rock-salt MgS (space group Fm-3m) was studied in HSE06 hybrid DFT, where its calculated least direct gap equals 4.89 eV.
Within HSE06 hybrid DFT, half-Heusler TiPdSn (space group F-43m) is found to have a calculated least direct gap of 1.68 eV, a density of 7.81 g/cm³ and an energy above competing phases of -64 meV/atom.
Measurements on MnGa2S4 (I-4) find a band gap of 3.47 eV (single crystal, in the basal plane, spectroscopic ellipsometry). Within HSE06 hybrid DFT, tetragonal MnGa2S4 (space group I-4) is found to have a calculated least direct gap of 3.52 eV.
Within r²SCAN+U, orthorhombic SrV2O5 (space group Pmmn) is found to have a calculated least direct gap of 1.73 eV.
Within r²SCAN+U, orthorhombic Li2FeSiO4 (space group Pmn2_1) is found to have a calculated least direct gap of 3.08 eV.
Within HSE06 hybrid DFT, orthorhombic SiSe (space group Cmc2_1) is found to have a calculated least direct gap of 0.99 eV.
orthorhombic AgMg2AlSe4 (space group Pmn2_1) was studied in HSE06 hybrid DFT, where its calculated least direct gap equals 3.05 eV.
Cu3PS4 (space group Pmn21) was studied in HSE06 hybrid DFT, where its calculated least direct gap equals 2.35 eV.